First-principles data

DFT-PBEsol gives ZrTaCSn (P3m1, No. 156) (P3m1 order with 33% unlike pairs) a V/N of 16.3 Å^3/atom.
PET-OMat-S (machine-learned potential) gives B2 CoGa (Pm-3m, No. 221) (-1.5% biaxial strain in the (111) plane) a V/N of 11.8 Å^3/atom. Experimentally, unstrained CoGa (Pm-3m) has a volume of 11.98 Å³/atom (diffraction).
DFT-PBEsol gives Al3Sc2In2N7 (I4/mmm, No. 139) (+1.5% biaxial strain in the (001) plane) a V/N of 10.7 Å^3/atom.
MS-B86bl predicts that HgZn3STe3 (R3m, No. 160) (-0.75% biaxial strain in the (0001) plane) has a V/N of 27.9 Å^3/atom.
DFT-r2SCAN predicts that CrCo7 (P4/mmm) (-1.5% biaxial strain in the (001) plane) (remark: doubtful) has a V/N of 11.0 Å^3/atom.
DFT-r2SCAN gives Y6RuO12 (R-3, No. 148) a V/N of 13.4 Å^3/atom.
SevenNet-0 (machine-learned potential) predicts that LaPt2Al2 (P4/nmm, No. 129) has a V/N of 19.7 Å^3/atom.
PET-OMAD-S (machine-learned potential) predicts that LiNaPb2Cl6 (R3, No. 146) (R3 order with 38% unlike pairs) has a V/N of 26.6 Å^3/atom.